DFT results

## tetragonal Au4In2Rb [I4/mcm], +1.6% [001] uniaxial strain
r2SCAN results
volume: 23.8 Å³ per atom
observed: unstrained Au4In2Rb (I4/mcm): volume = 23.06 Å³/atom (293 K, diffraction)

## trigonal Al2Nb3Ru6Ti [P-3m1]
LAK results
remark: doubtful
density of states within about 0.4 eV of the Fermi level: 0.236 states/eV per atom

## CrSnTe3, 2D sheet
PBEsol results
largest spin moment on one atom: 2.996 μB

## YScInN3 [C2/m], at 4 GPa
PBEsol results
volume: 12.5 Å³ per atom

## cubic Ge5Si3 [P-43m]
WC+SOC results
remark: doubtful: the gap is so narrow that the bands may be crossed or inverted
theoretical smallest direct gap: 0.377 eV

## tetragonal CaO9Pb2Zr3 [P4mm]
HSE06 results
theoretical band gap: 3.73 eV

## monoclinic HfN6Ti4Zr [C2/m], +0.8% [001] uniaxial strain
PBEsol results
volume: 10.1 Å³ per atom

## GaAlPAs [R3m]
MS2 results
volume: 21.5 Å³ per atom

## beta-HfMo2O8
PBEsol results
lattice constant a: 11.48 Å
lattice constant b: 7.771 Å
lattice constant c: 7.392 Å
density: 5.924 g/cm³
mean distance to the nearest neighbour: 1.828 Å
β of the conventional cell: 122.1 °
observed: a = 11.414, b = 7.91, c = 7.439 Å (powder X-ray diffraction, on the paper's own axes)

## InBi [P4/nmm], +1% biaxial strain in the (001) plane
PBE results
volume: 31.2 Å³ per atom
observed: unstrained InBi (P4/nmm): volume = 29.88 Å³/atom (diffraction)

## rhombohedral AgAu3O2 [R-3m]
PBE+U+D3(BJ) results
volume: 17.7 Å³ per atom

## hexagonal S4Sb3 [P6_3/m]
SevenNet-l3i5 (machine-learned potential) results
lowest optical phonon at the zone centre (negative if imaginary): -40.78 cm⁻¹